Within DFT (r2SCAN), Ag2GeTe3 (Cmc21) is found to have a theoretical density of 5.916 g/cm3, an average nearest-neighbor distance ⟨d_NN⟩ of 2.652 Å, an a of 13.33 Å, a unit-cell edge length b of 7.723 Å, a c-axis length of 7.319 Å and a mean distance d_avg of the 4 nearest atoms from the Ge site of 2.631 Å. Within DFT (r2SCAN), LuInNb2O8 (Cm) (remark: without LO-TO splitting) is found to have a top zone-centre optical mode of 879 cm⁻¹. HfRuI2Br4 (C2/m) was studied in r2SCAN+D3(BJ) (remark: doubtful), where its harmonic average of the effective mass of holes over crystal directions equals 6.197 m_0. AgLuSrSe3 (#63) was studied in DFT (r2SCAN), where its transverse sound velocity v_t of the polycrystalline aggregate equals 1.665 km s⁻¹ and its Debye temperature from elastic constants equals 189.8 K. Pd3Ca2Si (#166) (+2% equibiaxial strain in (11-20)) was studied in PET-OMat-S (machine-learned potential), where its average volume per atom equals 19.0 Å^3/atom. Within BLYP, NiAs-type SnCu (P63/mmc) is found to have an enthalpy of formation of 0.06 eV atom⁻¹. Within r2SCAN+D4, Cu2SiSe3 (#36) is found to have a calculated bandgap of 0.97 eV. Within hybrid DFT (HSE06), Cu3AsS4 (P-43m) (+2.4% biaxial strain in the (001) plane) (remark: without LO-TO splitting) is found to have a top zone-centre optical mode of 348 cm⁻¹. AuSrSb (#187) ([11-20] axis strained uniaxially by +1.6%) was studied in BEEF-vdW, where its average volume per atom equals 29.9 Å^3/atom. Experimentally, unstrained AuSrSb (P63/mmc) has a volume of 27.40 Å³/atom (diffraction). Within HISS+SOC, In3BN2P2 (#115) (+1.5% equibiaxial strain in (001)) (remark: doubtful) is found to have a calculated bandgap of 0.21 eV. Within vdW-DF-C09, SnHf2S3Se3 (#156) (+3% equibiaxial strain in (0001)) is found to have an average volume per atom of 23.8 Å^3/atom. YPdZnSi2 (I-4m2) was studied in DFT (LDA), where its average volume per atom equals 16.1 Å^3/atom. Within r2SCAN+D3(BJ), InSbSe3 (#8) is found to have an average volume per atom of 26.3 Å^3/atom. Within DFT-PBEsol, Cu4PdCa (#216) is found to have a Voigt-Reuss-Hill Poisson ratio ν_VRH of 0.316, a speed of sound (longitudinal, polycrystalline) of 4.844 km s⁻¹, a transverse sound velocity v_t of the polycrystalline aggregate of 2.511 km s⁻¹ and a Debye temperature from elastic constants of 346.2 K. Within r2SCAN+SOC, ZnSrBa2S4 (#10) is found to have a calculated minimum direct energy gap of 1.995 eV. In2PSb (R3m) (at 6 GPa) was studied in DFT (r2SCAN), where its average volume per atom equals 27.6 Å^3/atom. NbW4TiC6 (P-6m2) was studied in PET-OMat-S (machine-learned potential), where its enthalpy of formation equals -0.22 eV atom⁻¹. Within DFT-PBEsol, Li2Rb2TeSe (#74) is found to have a static dielectric constant κ of 8.9. Ga4InP3As2 (#160) ([11-20] axis strained uniaxially by +0.5%) was studied in hybrid DFT (HSE06) (remark: without LO-TO splitting), where its top zone-centre optical mode equals 384 cm⁻¹. Within DFT (r2SCAN), Hg4SSeTe2 (P-42m) is found to have an average volume per atom of 31.5 Å^3/atom. Within MACE-MPA-0 (machine-learned potential), Ti2TaSiC4 (#156) is found to have a G_VRH of 59.63 GPa, a Hill Young's modulus E_H of 159.7 GPa, a single-crystal elastic constant C11 of 254.8 GPa, a single-crystal elastic constant C12 of 123.7 GPa, a single-crystal elastic constant C13 of 115.3 GPa and a single-crystal elastic constant C33 of 267.2 GPa. Ti2Ru3Sb2 (R3m) was studied in DD-PBE0, where its calculated bandgap equals 0.57 eV. Within mTASK, Mn3HgSe3Te (#156) (remark: not the ground state) is found to have a net spin moment of 1.88 μB/atom. GaAl2B2N5 (R3m) was studied in DFT (r2SCAN) (remark: without LO-TO splitting), where its top zone-centre optical mode equals 1190 cm⁻¹. YTaC2 (R-3m) was studied in DFT (r2SCAN), where its enthalpy of formation equals -0.70 eV atom⁻¹. ScRbGeCl6 (#149) was studied in GAM, where its orientationally averaged electronic relative permittivity ε_r,∞ equals 3.093, its static refractive index n(0) averaged over directions equals 1.759 and its n_e − n_o equals -0.213. Zn3CdSe3Te (#160) was studied in SevenNet-l3i5 (machine-learned potential), where its G_VRH equals 18.86 GPa, its Hill Young's modulus E_H equals 50.38 GPa, its single-crystal elastic constant C11 equals 83.36 GPa, its single-crystal elastic constant C12 equals 39.79 GPa, its single-crystal elastic constant C13 equals 32.79 GPa and its single-crystal elastic constant C33 equals 82.64 GPa. gallium (Ga) (#166) was studied in DFT (LDA), where its average volume per atom equals 21.1 Å^3/atom. In experiments on Ga (Cmcm), the volume is 18.63 Å³/atom (220 K, diffraction). Within DFT-PBEsol, SnY2CaO6 (#146) (+3% equibiaxial strain in (10-10)) is found to have an average volume per atom of 14.2 Å^3/atom. Within DFT (LDA), In2ZnCu2Se3S2 (#8) is found to have an enthalpy of formation of -0.55 eV atom⁻¹. Within DFT (LDA), YSO (#64) (remark: doubtful: it includes the strain energy of another functional's geometry) is found to have an enthalpy of formation of -2.97 eV atom⁻¹. SrPtBi2 (Cmmm) was studied in OFR2 (remark: doubtful), where its average Fermi velocity equals 4.841 10⁵ m/s.